Crystal; Space group; Case; observed; Method; Remark; Result
InGa; Aem2; +2.4% uniaxial strain along [001]; -; DFT (LDA); -; "mean density of states in a window of roughly ±0.2 eV centred on EF 0.211 states/eV per atom; elastic strain energy 2.451 meV per atom; uniaxial stress (tension positive) 1.495 GPa"
Ru2Rh; C2/c; -; -; DFT (r2SCAN); -; mean density of states in a window of roughly ±0.2 eV centred on EF 0.855 states/eV per atom
Sr2GaSbO6; P4/mmm; lattice parameters set to Ba2GaSbO6 values; unstrained Sr2GaSbO6 (B-site ordered tetragonal double perovskite, I4/m): band gap = 3.83 eV (powder, 300 K, diffuse reflectance); hybrid DFT (HSE06); -; computed band-gap energy 1.24 eV
Sc5PtSb3; P6_3/mcm; (0001) plane strained biaxially by +1.5%; -; MACE-MPA-0 (machine-learned potential); -; atomic volume 22.1 Å^3/atom
cubic Si3N4; -; (001) plane strained biaxially by -1.2%; Si3N4 (amorphous): electron mass = 0.5 m_e (film, approximate value); DFT (PBEsol); -; electron band mass 0.38 mₑ
NbTi3O8; C2/m; (001) plane strained biaxially by -1.2%; -; DFT (PBE); -; "a-axis lattice constant 9.300 Å; b 5.913 Å; cell length c 4.774 Å; crystal density 4.612 g/cc; average nearest-neighbour interatomic distance 1.976 Å; distance from niobium to the closest atom in its first coordination shell 1.994 Å"
TaNbMo2Co12; P-6m2; (0001) plane strained biaxially by -0.5%; -; DFT (PBE); -; atomic volume 11.7 Å^3/atom
BiVO4; P4/nbm; -; -; hybrid DFT (HSE06); -; computed band-gap energy 2.31 eV
PdNi2Si6; I4/mmm; at 4.5 GPa; -; DFT (LDA); -; mean density of states in a window of roughly ±0.2 eV centred on EF 0.307 states/eV per atom
ordered HfS0.5Se1.5; -; two-dimensional crystal, biaxial in-plane strain ε = +3%; -; CHGNet 0.3.0 (machine-learned potential); -; "elastic strain energy 7.498 meV per atom; average in-plane stress (tensile positive) 1.033 N/m"
CuSn3O4; P4mm; at 3 GPa; -; DFT (PBE); -; "mean density of states in a window of roughly ±0.2 eV centred on EF 0.216 states/eV per atom; degree of spin polarisation around EF -2.39 %; highest spin moment of any atom 0.455 μ_B"
InAsO4; Cmcm; lattice parameters set to InVO4 values; -; DFT (LDA); -; computed band-gap energy 1.53 eV
demicheleite-(Cl) (BiSCl); Pnma; -4.5% uniaxial strain along [010], other dimensions held; -; r2SCAN+rVV10; -; hole effective mass (harmonic mean over directions) 0.613 mₑ
W2MoReS8; P3m1; -; -; PBE+D3(BJ); -; mean density of states in a window of roughly ±0.4 eV centred on EF 0.249 states/eV per atom
Zr5CuPb3; P6_3/mcm; at 1 GPa; -; EAM (force field); doubtful: it relaxed to a cell whose proportions differ from the given one's by over 8%; lowest zone-center optical phonon frequency (negative if imaginary) -51.77 cm-1
Ge6C5; C2/m; -; -; vdW-DF-cx; doubtful: it includes the strain energy of another functional's geometry; enthalpy of formation 1.06 eV atom⁻¹